formula  symmetry  case  functional  remark  result  measured
NaCa2Ga4  Immm  -1.5% (100) biaxial strain  DFT-r2SCAN  -  lattice constant a 4.083 Å; lattice constant b 4.319 Å; lattice constant c 18.94 Å; density 3.799 g/cm³; mean distance to the nearest neighbour 2.773 Å; shortest distance from Ca to its first shell of neighbours 3.096 Å  -
Si2BGe  C2/m  -  BLYP  -  mean Fermi velocity 8.210 10⁵ m/s  -
Mg2Sc2Pt3  R-3m  -1.5% (0001) biaxial strain  SCAN+rVV10  -  density of states within about 0.2 eV of the Fermi level 0.506 states/eV per atom; energy relative to the unstrained cell 6.167 meV/atom; mean in-plane stress, positive in tension -3.525 GPa  -
Cu5Zn4In  P4/mmm  -  MACE-MPA-0 (machine-learned potential)  -  bulk modulus 104 GPa  -
ordered AgCl0.5I0.5  P3m1  +0.5% uniaxial strain parallel to [11-20]  DFT-PBEsol  doubtful  mean electronic relative permittivity 4.980; long-wavelength refractive index (mean over directions) 2.232  -
diamond-cubic Ge  Fd-3m  -  MS2  -  computed band gap 0.47 eV  -
FeSi-type PtAl  -  -1.6% uniaxial strain parallel to [001]  DFT-PBEsol  -  computed band gap 0.00 eV  unstrained PtAl (P213): band gap = 0 eV (a metal, no gap)
HfTiZr2O2  Cm  -  DFT-r2SCAN  -  computed band gap 0.00 eV  -
ZnFe2CrO6  R3  -  TM  -  density of states within about 0.2 eV of the Fermi level 0.433 states/eV per atom; spin polarisation near the Fermi level -99.15 %; largest spin moment on one atom 3.795 μB  -
Ga3AlBP5  R3m  -  DFT-HSE06  -  mean electron effective mass 0.23 electron masses  -
Pb3ZnS4  P4/mmm  -  DFT-PBEsol  -  volume 23.7 Å³ per atom  -
Ru6PtNi2  P-3m1  at a pressure of 1.5 GPa  DFT-r2SCAN  -  lattice constant a 2.662 Å; lattice constant c 19.29 Å; density 12.89 g/cm³; mean distance to the nearest neighbour 2.594 Å; shortest distance from Ru to its first shell of neighbours 2.579 Å; longest distance from Ru to its first shell of neighbours 2.795 Å  -